First-principles data

LiAg2Tl (I4/mmm) was studied in SevenNet-l3i5 (machine-learned potential), where its formation energy equals -0.12 eV/atom.
Within PET-OMat-S (machine-learned potential), ZrNiSi4 (R-3m) is found to have a lowest optical phonon at the zone centre (negative if imaginary) of 125.4 cm⁻¹.
Within PET-OMat-S (machine-learned potential), NiSbTe4 (P2/m) (remark: without LO-TO splitting) is found to have a highest zone-center phonon of 187 cm-1.
marcasite-type osmium diantimonide ([100] axis strained uniaxially by -1%) was studied in PBEsol, where its lowest optical phonon at the zone centre (negative if imaginary) equals 93.73 cm⁻¹.
Ti4In2CN (P-3m1) ([11-20] axis strained uniaxially by -1.5%) was studied in PBEsol, where its lattice constant a equals 3.090 Å, its lattice constant c equals 13.93 Å, its density equals 6.509 g/cm³, its mean distance to the nearest neighbour equals 2.302 Å, its shortest distance from In to its first shell of neighbours equals 2.969 Å and its longest distance from In to its first shell of neighbours equals 3.090 Å.
GeAl2HfO6 (P4/mmm) was studied in WC (remark: doubtful: it includes the strain energy of another functional's geometry), where its formation energy equals -2.44 eV/atom.
Within PBEsol, GePb8C (Imm2) is found to have a density of states within about 0.2 eV of the Fermi level of 0.437 states/eV per atom.
Al2NP (R3m) was studied in r2SCAN, where its lattice constant a equals 3.461 Å, its lattice constant c equals 17.38 Å, its density equals 2.734 g/cm³ and its mean distance to the nearest neighbour equals 2.027 Å.
LiGa3 (Pm-3m) (at the lattice parameters of LuGa3) was studied in WC, where its calculated band gap equals 0.00 eV.
ZrSi5N8 (F-43m) was studied in PBEsol, where its calculated band gap equals 3.13 eV.
Within PBEsol, 4H-carbon is found to have an elastic constant C33 of 1279 GPa, an elastic constant C44 of 479.4 GPa, a Poisson's ratio (Hill average) of 0.078, a Vickers hardness (empirical estimate) of 80.05 GPa, a longitudinal speed of sound in a polycrystal of 18.08 km/s and a transverse speed of sound in a polycrystal of 12.23 km/s. Experimentally, C (diamond, Fd-3m) has a Poisson's ratio of 0.067, a Vickers hardness of 100 GPa (nominal value), a longitudinal speed of sound of 18.21 km/s (derived from measured elastic constants) and a transverse speed of sound of 12.8 km/s.
NiMn2S4 (Fd-3m) was studied in SevenNet-l3i5 (machine-learned potential), where its formation energy equals -0.59 eV/atom.
Within LDA, HfSnO4 (P-4m2) is found to have a formation energy of -2.88 eV/atom.
Sr3MgPtO6 (R-3c) was studied in LDA, where its volume equals 13.0 Å³/atom. Measurements on it find a volume of 13.56 Å³/atom (293 K, diffraction).
Within r2SCAN+rVV10, Pb2HfSnO6 (P4/mmm) (on the lattice of Pb2TiSnO6) is found to have a calculated band gap of 3.02 eV.
Within revPBE, MnFe2 (Cmmm) ((001) in-plane biaxial strain of +1.5%) is found to have a density of states within about 0.2 eV of the Fermi level of 1.088 states/eV per atom, a spin polarisation near the Fermi level of 53.80 % and a largest spin moment on one atom of 2.368 μB.
GeHf2O6 (C2) was studied in PBEsol, where its formation energy equals -2.71 eV/atom.
W2O3Se3 (Cmmm) was studied in PBEsol, where its density of states within about 0.2 eV of the Fermi level equals 0.328 states/eV per atom.
La5Bi3 (P63/mcm) was studied in revTPSS (remark: doubtful: it includes the strain energy of another functional's geometry), where its formation energy equals -0.90 eV/atom.
K4BiNbCl12 (R-3m) was studied in MACE-MPA-0 (machine-learned potential) (remark: without LO-TO splitting), where its highest zone-center phonon equals 348 cm-1.
Within PBE, LaYGa2O6 (Fm-3m) is found to have a hole mass (harmonic mean over directions) of 0.789 m_e.
Within MACE-MPA-0+D3(BJ) (machine-learned potential), Zr3Si3N8 (P-6) (remark: without LO-TO splitting) is found to have a highest zone-center phonon of 816 cm-1.
Within r2SCAN, a 2D slab of bismuth sulfide (at the lattice parameters of Bi2Se3) is found to have an electron affinity of 5.63 eV.
half-Heusler TiPtSn (F-43m) ((001) in-plane biaxial strain of +1.5%) was studied in PBEsol, where its static dielectric constant equals 25.9.